Computed values

- tetragonal Mg$_2$PtSrZn [No. 107]: DFT-PBEsol V/N 22.4 A^3/atom
- rhombohedral InO$_3$Sb [No. 160]: PET-OMat-S (machine-learned potential) V/N 16.5 A^3/atom
- BaSi2 [P4332], -1.2% biaxial strain in the (001) plane: PET-OMat-S (machine-learned potential) (remark: without LO-TO splitting) highest-frequency Γ mode without LO–TO splitting 339 cm⁻¹ [lab value: BaSi2 (orthorhombic, Pnma): highest zone-centre phonon = 486 cm⁻¹ (film, Raman microscopy)]
- Zr4C2SbS [P-6m2]: hybrid DFT (HSE06) DOS within ~0.2 eV of E$_F$ 0.292 states/eV per atom